Computed values

As measured, SnF2 (P212121) has a = 4.989, b = 5.139, c = 8.478 Å (powder, diffraction, on the paper's own axes). As measured, unstrained SnF2 (monoclinic, C2/c) has a density of 4.8749 g/cm³ (single crystal, 293 K, buoyancy). According to rev-vdW-DF2, β-SnF₂ (uniaxially strained by +1% along [100]) has an a-axis length of 4.718 Å, a lattice parameter b of 5.356 Å, a cell length c of 8.239 Å, a theoretical density of 4.999 g/cm^3, a ⟨dNN⟩ of 2.146 Å and a shortest Sn–neighbor distance in the first coordination shell of 2.141 Å.
At the DFT (PBE) level, tetragonal ordered Li₃OCl₀.₅Br₀.₅ (P4/mmm) shows an a-axis length of 3.936 Å, a cell length c of 7.876 Å, a theoretical density of 2.572 g/cm^3, a ⟨dNN⟩ of 2.120 Å, a shortest Li–neighbor distance in the first coordination shell of 1.931 Å and a maximum distance from Li to its first-shell neighbors of 2.007 Å.
When unstrained MnFeGe (Ni2In type, P63/mmc) is measured, a = 4.104, c = 5.224 Å. According to DFT (PBEsol), hexagonal MnFeGe (P6₃/mmc) (under biaxial strain of +1% in the (0001) plane) has an a-axis length of 4.083 Å, a cell length c of 4.929 Å, a theoretical density of 8.559 g/cm^3, a ⟨dNN⟩ of 2.393 Å, a shortest Fe–neighbor distance in the first coordination shell of 2.357 Å and a maximum distance from Fe to its first-shell neighbors of 2.660 Å.
At the DFT (PBE) level, FeSbAs (Pmn21) (-1% biaxial strain in the (001) plane) shows an a-axis length of 3.016 Å, a lattice parameter b of 5.506 Å, a cell length c of 6.288 Å, a theoretical density of 8.032 g/cm^3, a ⟨dNN⟩ of 2.435 Å and a shortest Fe–neighbor distance in the first coordination shell of 2.379 Å.
At the DFT (PBEsol) level, NbVO5 (Cm) (-0.8% biaxial strain in the (001) plane) shows an a-axis length of 12.20 Å, a lattice parameter b of 3.671 Å, a cell length c of 4.012 Å, a theoretical density of 4.137 g/cm^3, a ⟨dNN⟩ of 1.763 Å and a shortest Nb–neighbor distance in the first coordination shell of 1.777 Å.
According to r2SCAN meta-GGA, monoclinic TaPO₅ (C2/c) (under biaxial strain of -2.4% in the (100) plane) has an a-axis length of 7.464 Å, a lattice parameter b of 7.201 Å, a cell length c of 7.245 Å, a theoretical density of 5.713 g/cm^3, a ⟨dNN⟩ of 1.632 Å and a shortest P–neighbor distance in the first coordination shell of 1.517 Å.
Experiment gives Cs2MnSnTe4 (Fddd) a = 6.819, b = 15.063, c = 25.967 Å (diffraction, on the paper's own axes). At the DFT (PBE) level, orthorhombic Cs₂MnSnTe₄ (Fddd) (uniaxially strained by +1.2% along [010]) shows an a-axis length of 6.794 Å, a lattice parameter b of 16.03 Å, a cell length c of 26.10 Å, a theoretical density of 4.438 g/cm^3, a ⟨dNN⟩ of 3.078 Å and a shortest Cs–neighbor distance in the first coordination shell of 3.987 Å.
According to DFT (PBEsol), trigonal ZrNb₄VN₆ (P3m1) (at a pressure of 12 GPa) has an a-axis length of 3.052 Å, a cell length c of 14.88 Å, a theoretical density of 8.272 g/cm^3, a ⟨dNN⟩ of 2.139 Å, a shortest Nb–neighbor distance in the first coordination shell of 2.156 Å and a maximum distance from Nb to its first-shell neighbors of 2.175 Å.
According to PBE+U, orthorhombic KTlCrO₃ (Cmcm) has an a-axis length of 5.799 Å, a lattice parameter b of 14.43 Å and a cell length c of 5.383 Å.
According to DFT-LDA, monoclinic ordered Si₀.₅Ge₂.₅N₄ (Pm) has an a-axis length of 7.946 Å, a lattice parameter b of 3.043 Å, a cell length c of 7.960 Å, a theoretical density of 5.007 g/cm^3, a ⟨dNN⟩ of 1.801 Å and a conventional-cell β of 119.9 °.
According to DFT (PBEsol), MgZnO2 (R-3m) (-4.5% biaxial strain in the (0001) plane) has an a-axis length of 2.872 Å, a cell length c of 15.04 Å, a theoretical density of 5.644 g/cm^3, a ⟨dNN⟩ of 2.065 Å, a shortest Zn–neighbor distance in the first coordination shell of 2.106 Å and a maximum distance from Zn to its first-shell neighbors of 2.106 Å.
According to DFT-LDA, rhombohedral Mn₃Co₄ (R-3m) (under biaxial strain of -2% in the (0001) plane) has an a-axis length of 2.345 Å, a cell length c of 41.74 Å, a theoretical density of 10.04 g/cm^3, a ⟨dNN⟩ of 2.345 Å, a shortest Co–neighbor distance in the first coordination shell of 2.345 Å and a maximum distance from Co to its first-shell neighbors of 2.434 Å.
At the DFT (PBEsol) level, orthorhombic Cu₃Mn (Pmmm) (under biaxial strain of -3% in the (001) plane) shows an a-axis length of 2.430 Å, a lattice parameter b of 3.565 Å, a cell length c of 5.258 Å, a theoretical density of 8.953 g/cm^3, a ⟨dNN⟩ of 2.430 Å and a shortest Mn–neighbor distance in the first coordination shell of 2.430 Å.
According to DFT (PBEsol), LaAgO2 (R-3m) (at 2.5 GPa) has an a-axis length of 3.761 Å, a cell length c of 18.09 Å, a theoretical density of 6.265 g/cm^3, a ⟨dNN⟩ of 2.101 Å, a shortest O–neighbor distance in the first coordination shell of 2.002 Å and a maximum distance from O to its first-shell neighbors of 2.002 Å.
At the DFT (PBEsol) level, orthorhombic ordered Ba₀.₅Sr₀.₅TiO₃ (Amm2) shows an a-axis length of 7.848 Å, a lattice parameter b of 5.581 Å, a cell length c of 5.592 Å, a theoretical density of 5.651 g/cm^3, a ⟨dNN⟩ of 2.069 Å and a shortest Sr–neighbor distance in the first coordination shell of 2.681 Å.
According to DFT (PBE), monoclinic Ta₃SbO₁₀ (Pm) has an a-axis length of 3.882 Å, a lattice parameter b of 3.877 Å, a cell length c of 13.15 Å, a theoretical density of 6.921 g/cm^3, a ⟨dNN⟩ of 1.943 Å and a conventional-cell β of 90.72 °.